CsUAgS3 (space group Cmcm, orthorhombic); AM05; magnetic moment per atom 0.33 μB per atom
BeMn2Se2Te (space group P3m1, trigonal); PBEsol+SOC (remark: not the ground state); magnetic moment per atom 1.66 μB per atom
Fe3Pt2Ni (space group C2/m, monoclinic), under 3 GPa; DFT-PBEsol; magnetic moment per atom 1.59 μB per atom
LiLa2FeO6 (space group R-3, rhombohedral), +0.75% uniaxial deformation along [0001]; WC (remark: not the ground state); magnetic moment per atom 0.30 μB per atom
Co7Ag (space group P-6m2), -1.2% uniaxial strain along [11-20]; DFT-PBEsol; magnetic moment per atom 1.41 μB per atom
La3TiAl2O9 (space group P-3m1); rMS-RPBEl; magnetic moment per atom 0.07 μB per atom
Fe2CoPt (space group I4/mmm, tetragonal); DFT-r2SCAN; magnetic moment per atom 1.97 μB per atom
Sr2FeMoO6 (space group P4/mmm, tetragonal); TPSS (remark: doubtful); magnetic moment per atom 0.34 μB per atom [lab value: Sr2FeMoO6 (tetragonal double perovskite, I4/m): saturation moment per atom 0.34 μB (ceramic, SQUID magnetometry)]